Computed values

half-Heusler lithium zinc arsenide, at 3 GPa by HSE -> calculated minimum direct band gap 1.875 eV [experiment: LiZnAs (F-43m) at ambient pressure: band gap = 1.5 eV (direct)]
MnGa₄ (Im3̄m), biaxial ε_∥ = +1%, (111) plane by r²SCAN -> lattice constant a 5.602 Å, theoretical density 6.308 g cm⁻³, mean nearest-neighbour distance 2.421 Å, min. Ga–1NN distance 2.403 Å, maximum first-shell Ga–neighbour separation r_max 2.433 Å, lattice strain perpendicular to the (111) planes -0.391 % [experiment: unstrained MnGa4 (cubic PtHg4 type, Im-3m): a = 5.596 Å (300 K, powder X-ray diffraction)]